First-principles data

| crystal | space group | case | theory | volume [Å³/atom] | lab value |
|---|---|---|---|---|---|
| Ca3SbN | No. 194 | - | r²SCAN | 24.1 | Ca3SbN (Pm-3m): volume 22.87 Å³/atom (diffraction) |
| Ni2GeAs | No. 187 | - | LDA | 13.3 | - |
| GeSi6C7 | P63 | - | r²SCAN | 10.6 | - |
| Rh2PtIn3 | No. 71 | - | r²SCAN | 16.8 | - |
| Cs2Pb2O3 | No. 88 | - | HSE06 | 36.7 | - |
| Ca3Ta2O8 | No. 88 | - | r²SCAN | 13.1 | - |
| NaSr4SiS4 | I-4 | - | r²SCAN | 27.2 | - |
| TiVB2C | R-3m | - | r²SCAN | 8.7 | - |
| Mn4Sb2O9 | No. 158 | - | r2SCAN+U | 11.7 | - |
| BiSc4IrSb4I30 | No. 1 | - | r2SCAN+rVV10 | 39.8 | - |
| ScMnCo | No. 99 | - | r²SCAN | 15.6 | - |
| sodium hexafluorobismuthate | No. 148 | - | HSE06 | 18.7 | volume 16.36 Å³/atom (diffraction) |
| Li2SrCu2N2 | No. 127 | - | r²SCAN | 13.7 | - |
| BaSc2Se4 | No. 63 | - | r²SCAN | 26.0 | - |
| lead(IV) sulfide | No. 140 | - | rev-vdW-DF2 | 23.7 | - |
| GeTa16Mo8Se47 | No. 8 | - | r²SCAN | 22.8 | - |
| Pd4Pt2Au3Bi | No. 139 | - | r2SCAN+rVV10 | 16.4 | - |
| LaMoSbO6 | P21/m | - | r²SCAN | 17.3 | - |
| Y6Fe13Sn | No. 140 | - | r²SCAN | 18.4 | - |
| BeAlO2(OH) | No. 160 | - | r2SCAN+rVV10 | 7.3 | - |
| GeSiB5 | No. 5 | - | PBEsol | 10.7 | - |
| pyrochlore lanthanum zirconate | - | - | r²SCAN | 14.4 | volume 14.26 Å³/atom (diffraction) |
| NaPb8Sn18Te27 | No. 225 | - | r²SCAN | 33.0 | - |
| Be2BPN4 | I-42m | - | r²SCAN | 7.2 | - |
| Sc2Ge2O7 | Fd-3m | - | r²SCAN | 10.1 | - |
| HgCd4ZnTe2Se4 | No. 1 | - | r2SCAN+rVV10 | 29.3 | - |
| MgNi2H3 | No. 64 | - | r²SCAN | 7.6 | - |
| Mg2PdO4 | No. 1 | - | r²SCAN | 10.9 | - |
| Tl2TiO5 | Pnma | - | HSE06 | 12.7 | - |
| CuMg14BS16 | No. 121 | - | r2SCANh | 21.5 | - |
| Ba2Sr4NiCoFeMo3O18 | No. 143 | - | r²SCAN | 12.5 | - |
| CsThSnP3 | No. 63 | spin-unpolarized | r²SCAN | 32.1 | - |